Computed values

PBE+D3(BJ) predicts that monoclinic PtTiS4 in P2/m (pressurized to 1.5 GPa) has a first-shell Ti bond distance (max.) of 2.430 Å and a relative volume variation of -3.247 %.

DFT (LDA) predicts that Hg4SSe3 in Cm (remark: doubtful) has a VRH shear modulus G of 14.46 GPa, an isotropic Young's modulus in the Voigt–Reuss–Hill (VRH) scheme of 40.07 GPa, a Hill-averaged Poisson ratio of 0.385, a speed of sound (longitudinal, polycrystalline) of 3.083 km/s, an isotropic aggregate V_S of 1.332 km/s and a Debye temperature (elastic) of 148.8 K.

DFT (LDA) gives SrTiO2Se in Pmm2 (remark: doubtful) a conduction-band effective mass of 0.43 mₑ.

PET-OMat-S (machine-learned potential) predicts that monoclinic ordered Zr0.25Ti0.75O2 in Pm (under uniaxial strain of +2% in the [100] direction) has an average volume per atom of 18.2 Å³/atom.

PBE+U predicts that SrCr2B2O7 in C2 has a magnetization M of 0.00 μB per atom.

MACE-MPA-0 (machine-learned potential) gives hawleyite (CdS) (remark: doubtful: it includes the strain energy of another functional's geometry) an energy relative to wurtzite of 4.17 meV atom⁻¹.

DFT-PBE gives rhombohedral Co3Cu in R-3m a N(E) within ~0.2 eV of E_F of 1.020 states/eV per atom, an avg. Fermi velocity v_F of 2.983 10⁵ m/s, a spin polarisation of the electronic states near the Fermi level of -68.80 % and a maximum spin magnetic moment on a single atom of 1.668 μ_B.

DFT (LDA) gives monoclinic SnSi2Ge3 in Cm (Cm-type order, 50% pairs of dissimilar atoms) an energy per atom referenced to the Cm-ordered phase with 44% unlike pairs of -11.85 meV atom⁻¹.

DFT-PBEsol gives rhombohedral GaNi3Li2 in R-3m (biaxial ε_∥ = +2%, (10-10) plane) a length of lattice vector c of 11.89 Å, a calculated density of 5.540 g cm⁻³, a mean nearest-neighbour distance of 2.494 Å, a min. Ga–1NN distance of 2.406 Å, a first-shell Ga bond distance (max.) of 2.414 Å and a strain perpendicular to the (10-10) plane of -1.350 %.

DFT-PBEsol predicts that orthorhombic PVO4 in Cmmm (remark: not the ground state) has a calculated density of 4.703 g cm⁻³, a mean nearest-neighbour distance of 1.740 Å, a lattice parameter along the a axis of 6.161 Å, a lattice parameter b of 6.303 Å, a length of lattice vector c of 2.653 Å and a mean distance between the vanadium site and the 6 closest atoms of 1.963 Å.

DFT (LDA) gives rhombohedral ordered CdSn0.5Ge0.5O3 in R3 (remark: doubtful) a directionally averaged hole effective mass (harmonic mean) of 2.561 mₑ.

HSE06@PBE predicts that monoclinic Sn5MgO6 in Cm has a theoretical E_g (direct) of 1.848 eV.

DFT (r2SCAN) gives tetragonal Ni3Co3In2C2 in P-4m2 a magnetization M of 0.39 μB per atom.

DFT-PBEsol predicts that B2 NiAl in Pm-3m has a B_0 of 173 GPa. Measurements on it find a bulk modulus of 166 GPa.

DFT (r2SCAN) predicts that Zn2SiGeP4 in Pc (+1.2% biaxial strain in the (010) plane) has an average volume per atom of 19.7 Å³/atom.

DFT (LDA) predicts that monoclinic RuTiO4 in P2_1/c has a magnetization M of 0.00 μB per atom.

DFT-PBE gives trigonal ordered Cd0.25Zn0.75S in P3m1 (under uniaxial strain of -1.2% in the [1-100] direction) a conduction-band effective mass of 0.17 mₑ.

PBE+U gives K2AgFeF6 in Fm-3m (+1% uniaxial strain along [111]) (remark: not the ground state) a magnetization M of 0.50 μB per atom.

DFT-PBE gives orthorhombic HfWSiPd in Pmmm (pressurized to 5 GPa) a lowest zone-center optical phonon frequency (negative if imaginary) of 94.83 cm-1.

mBJ gives rhombohedral HgSr2B2O6 in R-3m a conduction-band effective mass of 0.49 mₑ.

PBE+D3(BJ) predicts that hexagonal SbTaS2Se2 in P-6m2 (under uniaxial strain of +0.5% in the [11-20] direction) has an average volume per atom of 21.9 Å³/atom.

PET-OMat-S (machine-learned potential) gives tetragonal Al3Co in P4/mmm (+2.4% strain along [100], no Poisson relaxation) a lowest zone-center optical phonon frequency (negative if imaginary) of 29.28 cm-1.

DFT (r2SCAN) gives γ-GaSe in R3m (biaxial ε_∥ = +2%, (0001) plane) a theoretical E_g (direct) of 0.951 eV. Experiment gives unstrained GaSe (R3m) a band gap of 2.0 eV.

DFT-PBEsol predicts that Sr2PbSnO6 in Fm-3m has a lowest zone-center optical phonon frequency (negative if imaginary) of -207.1 cm-1.

PET-OMAD-S (machine-learned potential) gives monoclinic Ga2InP3 in Cc a lowest zone-center optical phonon frequency (negative if imaginary) of 58.84 cm-1.

DFT-PBE gives trigonal ordered Mg0.125Zn0.875O in P3m1 an average volume per atom of 12.4 Å³/atom.

PET-OMat-S (machine-learned potential) gives hexagonal MoSSe in P-6m2 (remark: doubtful: it includes the strain energy of another functional's geometry) an E_f of -0.75 eV atom⁻¹.

DFT (LDA) predicts that tetragonal GaBiO2Te in I4mm (remark: without LO-TO splitting) has a top zone-centre optical mode of 491 cm-1.

DFT (r2SCAN) predicts that monoclinic CrFeSiGe in P2_1 (biaxial ε_∥ = +1%, (100) plane) has a theoretical E_gap of 0.00 eV.

DFT-PBE predicts that orthorhombic ordered Sn0.5Ge0.5O2 in Cmmm (under uniaxial strain of +0.5% in the [100] direction) has an average volume per atom of 11.2 Å³/atom.

rSCAN gives C in Ia-3 (+2.4% biaxial strain in the (110) plane, other dimensions held) a conduction-band effective mass of 0.40 mₑ. Experiment gives unstrained C (diamond, Fd-3m) an electron mass of 0.386 m_e (single crystal, conductivity, time-resolved cyclotron resonance).

DFT-PBE predicts that Y3CdAlS7 in P63 (-0.75% biaxial strain in the (0001) plane) has a theoretical E_g (direct) of 2.218 eV.